Calculated properties

1. RbTiF₅ (space group No. 123): r²SCAN+U net spin moment 0.00 μB/atom
2. Ba₂MnSiO₆ (space group No. 11): r²SCAN+U ρ 5.24 g/cm3, energy relative to competing phases 53 meV per atom
3. ZrTiPb (space group No. 139), ISPIN = 1: r2SCAN meta-GGA ρ 8.86 g/cm3, E_coh 4.64 eV per atom, density of states at the Fermi energy 1.01 per eV per atom
4. FeAlO₂ (space group No. 166), double counting: following, kelvin: 600: PBEsol+DMFT at 600 K magnetic-ion contribution to the states at the poorer edge of that gap 84 %
5. ZnBe₃Se₄ (space group No. 215): HSE06 hybrid DFT computed band gap 3.56 eV
6. Zn₃In₂S₆ (space group No. 156): DFT (PBE) computed band gap 0.00 eV; vs expt.: optical gap 2.74 eV (extrapolated as for an indirect gap, at room temperature, by diffuse reflectance, on a powder)
7. CuVN₂ (space group No. 122): HSE06 hybrid DFT computed band gap 0.44 eV
8. Ca₈Mg₈Ti₃Si₅O₃₂ (space group No. 6): r²SCANh formation energy -3.24 eV per atom
9. Li2YBiI6 (space group Pm): r²SCAN+D4 net spin moment 0.00 μB/atom
10. SrSiF₆ (space group No. 148): r2SCAN meta-GGA ρ 3.48 g/cm3, energy relative to competing phases 31 meV per atom, E_coh 5.25 eV per atom
11. Ba₂CaUO₆ (space group No. 225): mBJ computed Tran–Blaha modified Becke–Johnson (TB-mBJ) electronic band gap 2.37 eV
12. CaCdSiS₄ (space group No. 82): r2SCAN meta-GGA formation energy -1.21 eV per atom
13. BiMnO₂Br (space group No. 99): r²SCAN+rVV10 maximum local magnetic moment 4.05 Bohr magnetons, magnetization 0.00 T, energy by which FM order is favored over the best competing order -63 meV per magnetic atom
14. orthorhombic PbF₂, gap: HSE06, wavelength: 589, thickness: 500: HSE06, changed by as much as spin-orbit coupling changes PBE's computed band gap including spin-orbit coupling 5.21 eV; vs expt.: PbF2 (cubic, Fm-3m): band gap 5.0 eV
15. Th₂Pd₂Sn (space group No. 71): r2SCAN meta-GGA average volume per atom 23.8 Å^3/atom
16. LiC (space group Immm): DFT (PBE) formation energy 0.00 eV per atom; vs expt.: formation enthalpy -59.4 kJ/mol for Li2C2, or -0.154 eV/atom (298 K)
17. half-Heusler LiZnAs: DFT (PBE) ρ 4.61 g/cm3, energy relative to competing phases -111 meV per atom, E_coh 2.42 eV per atom; vs expt.: density 4.58 g/cm³ (zincblende)
18. BaAuI (space group No. 62): HSE06 hybrid DFT computed minimum direct band gap 1.56 eV
19. BiCuF₆ (space group No. 2): r2SCAN meta-GGA net spin moment 0.00 μB/atom
20. ScIrF₆ (space group No. 148): HSE06 hybrid DFT computed minimum direct band gap 4.30 eV
21. TlBiTe₂ (space group No. 194): HSE06 with spin-orbit coupling computed band gap 0.00 eV
22. Ba2CuOsO6 (space group I4/mmm): r2SCAN meta-GGA ρ 7.78 g/cm3, energy relative to competing phases 9 meV per atom, E_coh 5.26 eV per atom, density of states at the Fermi energy 0.60 per eV per atom
23. Ni₄Be₂PbBi (space group No. 99): a learned potential, on a structure that the potential relaxed and DFT didn't mean atomic volume of the structure optimised with a machine-learned potential and not with DFT 14.70 Å^3/atom, MLIP formation energy (MLIP-relaxed structure, no DFT relaxation) -0.139 eV per atom, ΔE_MLIP vs. competing phases (MLIP-relaxed, not DFT-relaxed) 99 meV per atom
24. Hg₂IBr₃ (space group No. 26): r²SCAN+rVV10 computed band gap 2.43 eV